Simulation summary

PBE predicts that Al4PAs3 [R3m] has a lowest zone-centre optic mode frequency (negative when imaginary) of 60.98 cm^-1.
PET-OMAD-S (machine-learned potential) gives RbC8 [Fddd] (-1.5% uniaxial strain along [010]) an E(ε) − E(0) of 5.569 meV per atom and a uniaxial stress σ (positive in tension) of -8.883 GPa.
PBE+D3(BJ) gives Sb2SSeI2 [Pmn21, orthorhombic] ((001) biaxial strain, ε_∥ = -3%, ε_⊥ = 0) an electron effective mass of 0.26 mₑ.
RPBE predicts that MnSrO3 [I4/mcm, tetragonal] has a calculated bandgap energy of 0.4 eV. Experimentally, MnSrO3 (4H hexagonal perovskite, P63/mmc) has a band gap of 2.5 eV (film, UV-Vis transmission).
MACE-MPA-0 (machine-learned potential) gives IrRu5 [R32, rhombohedral] an enthalpy of formation of 0.0 eV per atom.
PBEsol predicts that Li6PBi [P-6m2, hexagonal] (-0.75% equibiaxial strain in (0001)) has a lowest zone-centre optic mode frequency (negative when imaginary) of 82.59 cm^-1.
r²SCAN predicts that A-type Sc2O3 has an enthalpy of formation of -3.7 eV per atom. Experiment gives Sc2O3 (Ia-3) a formation enthalpy of -455.6 kcal/mol (298 K).
MACE-MPA-0 (machine-learned potential) gives MnTa3S6 [P63/mcm, hexagonal] (remark: without LO-TO splitting) a maximum zone-center phonon frequency (no LO-TO splitting) of 355 cm^-1.
PBEsol gives CHfSiO6 [P1, triclinic] a reciprocal of the direction-averaged inverse hole effective mass of 2.574 mₑ.
PET-OMat-S+D3(BJ) (machine-learned potential) gives AuSi2N3 [Cmc21] (-1.2% biaxial strain in the (100) plane) a mean atomic volume of 11 Å³ per atom.
MACE-MPA-0 (machine-learned potential) gives La2CoNbS6 [P4/mmm] a lowest zone-centre optic mode frequency (negative when imaginary) of -164.2 cm^-1.
PBE predicts that SnGeSi [Imm2, orthorhombic] (-0.8% equibiaxial strain in (100)) has a density of states N(E) averaged over approximately E_F ± 0.2 eV of 0.069 states/eV per atom, an E(ε) − E(0) of 1.254 meV per atom and a mean in-plane normal stress in the tension-positive convention of -0.975 GPa.
PBE gives InF3 [Pm-3m] (on the lattice of ScF3) a calculated bandgap energy of 4.4 eV. Experiment gives unstrained InF3 (R-3c) a band gap of 8.2 eV.
vdW-DF-cx gives Bi2GaAu [P4/mmm, tetragonal] a mean atomic volume of 24 Å³ per atom.
PBE predicts that GeSiN2O [P21, monoclinic] (remark: doubtful) has a reciprocal of the direction-averaged inverse hole effective mass of 7.569 mₑ.
LDA predicts that a 2D sheet of BiAgPCl (remark: without LO-TO splitting) has a maximum zone-center phonon frequency (no LO-TO splitting) of 312 cm^-1.
r²SCAN predicts that V3Al [Pm-3n] has a density of states N(E) averaged over approximately E_F ± 0.2 eV of 1.817 states/eV per atom.
SevenNet-l3i5 (machine-learned potential) gives Zn2CdMgS4 [P3m1, trigonal] a mean atomic volume of 22 Å³ per atom.
MACE-MPA-0 (machine-learned potential) gives ordered HgSe0.5Te0.5 [P-4m2, tetragonal] (keeping the Cd2SeTe lattice) (remark: without LO-TO splitting) a maximum zone-center phonon frequency (no LO-TO splitting) of 131 cm^-1.
PBE gives L12 Sn3La [Pm-3m, cubic] (remark: doubtful) a density of states N(E) averaged over approximately E_F ± 0.2 eV of 0.609 states/eV per atom.
PBE predicts that a sheet of GeBi2Se2Te2 (remark: doubtful) has an E_vac − E_VBM of 5.9 eV.
LDA predicts that Ti3VSi4 [Pm] (at 20 GPa) has a density of states N(E) averaged over approximately E_F ± 0.2 eV of 0.477 states/eV per atom.
LDA gives HfV2MoN4 [P2/m] (-1.6% biaxial strain in the (001) plane) a calculated bandgap energy of 0.0 eV.
r²SCAN+D3(BJ) predicts that Ga4TeSeS2 [P3m1] has a reciprocal of the direction-averaged inverse hole effective mass of 0.272 mₑ, a polycrystalline shear modulus in the Voigt-Reuss-Hill approximation of 20.18 GPa, an isotropic Young's modulus in the Voigt–Reuss–Hill (VRH) scheme of 49.89 GPa, an elastic modulus C11 of 103.6 GPa and an elastic modulus C12 of 27.03 GPa.
r²SCAN+D3(BJ) gives CdCuS2 [P-4m2, tetragonal] a density of states N(E) averaged over approximately E_F ± 0.2 eV of 0.800 states/eV per atom and an avg. Fermi velocity v_F of 2.915 10⁵ m/s.
PET-OMAD-S (machine-learned potential) predicts that Pd2CaSi2 [I4/mmm, tetragonal] has a mean atomic volume of 17 Å³ per atom.
LDA gives a 2D sheet of TiZrSeS3O2 (under an in-plane biaxial strain of +2%) a reciprocal of the direction-averaged inverse hole effective mass of 0.333 mₑ.
PBE+SOC predicts that HfC [Fm-3m, cubic] (keeping the TaC lattice) has a density of states N(E) averaged over approximately E_F ± 0.2 eV of 0.119 states/eV per atom, a polycrystalline shear modulus in the Voigt-Reuss-Hill approximation of 235.0 GPa, an isotropic Young's modulus in the Voigt–Reuss–Hill (VRH) scheme of 578.8 GPa, an elastic modulus C11 of 780.4 GPa, an elastic modulus C12 of 148.3 GPa and an elastic modulus C44 of 192.5 GPa. Experimentally, unstrained HfC (B1 NaCl, Fm-3m) has a C11 of 500 GPa (298 K) and a C12 of 114 GPa (298 K). Experimentally, unstrained HfC (Fm-3m) has a shear modulus of 193 GPa (polycrystal, 298 K, C/Hf 0.967, adjusted to zero porosity) and a C44 of 180 GPa. Experimentally, unstrained HfC (rock salt, Fm-3m) has a Young's modulus of 424 GPa.
r²SCAN gives AlScY2O6 [I4/m, tetragonal] (at 4 gigapascals) a length of lattice vector a of 5.355 Å, a cell length c of 7.637 Å, a calculated density of 5.242 g/cm^3, a nearest-neighbor distance averaged over all atoms of 1.970 Å and an average nearest-neighbor distance at the 4-coordinate Y site of 2.333 Å.
rSCAN gives Na4MnN2S [P4/mmm] a density of states N(E) averaged over approximately E_F ± 0.2 eV of 0.239 states/eV per atom.
MACE-MPA-0 (machine-learned potential) gives Al2LaYO6 [P-3m1, trigonal] an enthalpy of formation of -3.3 eV per atom.
PBE+U gives Al6InCu5Eu [Imm2, orthorhombic] an enthalpy of formation of -0.2 eV per atom.